Computed values

formula & space group & case & method & result & experiment \\
\hline
tetragonal RuCoCuAl & P4mm, No. 99 & - & PBEsol & lattice constant a 2.914 Å; lattice constant c 5.678 Å; density 8.629 g/cm³; mean distance to the nearest neighbour 2.475 Å; mean distance from Al to its 14 nearest neighbours 2.673 Å & - \\
orthorhombic HfCoB$_{3}$ & Cmcm, No. 63 & - & vdW-DF2 & energy of formation -0.51 eV per atom & - \\
NiO2 & - & sheet, two layers, parallel, O over a deeper O & r2SCAN+D3(BJ) & electron affinity 7.03 eV & - \\
tetragonal Fe$_{2}$CoPt & I4/mmm, No. 139 & - & PBEsol+DMFT & largest lasting moment of a d shell in the paramagnet 2.093 μB; largest instantaneous moment of a d shell 2.538 μB & - \\
cubic Ti$_{3}$Pb & Pm-3n, No. 223 & - & HSE06 & net moment 0.93 μB per atom & - \\
BSe & - & sheet & r2SCAN+rVV10 & electron affinity 2.92 eV & - \\
cubic inverse perovskite Ca$_{3}$GeO & - & - & HSE06 & density 3.292 g/cm³; mean distance to the nearest neighbour 2.557 Å; lattice constant a 4.723 Å; mean distance from Ge to its 12 nearest neighbours 3.340 Å & a = 4.728 Å (diffraction) \\
tetragonal ordered KBr$_{0.5}$Cl$_{0.5}$ & P4/mmm, No. 123 & superlattice period 1 + 1 & r2SCAN+D4 & mean electronic relative permittivity 2.356; long-wavelength refractive index (mean over directions) 1.535; birefringence (extraordinary less ordinary index) -0.002 & - \\
B8 barium monoxide & - & - & r2SCAN+SOC & volume 20.5 Å³ per atom & - \\
tetragonal SnSiC & I-4m2, No. 119 & - & vdW-DF2 & volume 18.6 Å³ per atom & - \\
rhombohedral Cu$_{2}$SiGeAs$_{2}$S$_{2}$ & R3m, No. 160 & superlattice period 1 + 1 & PBEsol & volume 19.3 Å³ per atom & - \\
BeHgSiGeAs4 & I-4 & 3 + 3 superlattice & r²SCAN & hole mass (harmonic mean over directions) 0.148 m_e & - \\